{"formula": "silver bromide", "sg": "Fm-3m", "case": "in the AgCl lattice", "xc": "DFT (PBE)", "remark": "without LO-TO splitting", "ω_max(Γ) [cm^-1]": 110, "observed": "unstrained AgBr (Fm-3m): highest zone-centre phonon 79 cm⁻¹ (290 K, far-infrared reflection)"}
{"formula": "MgZnO2", "sg": "R3m", "case": "(10-10)-plane biaxial strain: -2.25%", "xc": "PET-OMAD-S (machine-learned potential)", "remark": "without LO-TO splitting", "ω_max(Γ) [cm^-1]": 557}
{"formula": "CdZnSSe", "sg": "P3m1", "case": "at 4 GPa", "xc": "Stillinger-Weber (force field)", "remark": "without LO-TO splitting", "ω_max(Γ) [cm^-1]": 448}
{"formula": "Hf2Li", "sg": "I4/mmm", "case": "in the Hf2Ag lattice", "xc": "MACE-MPA-0 (machine-learned potential)", "remark": "without LO-TO splitting", "ω_max(Γ) [cm^-1]": 358}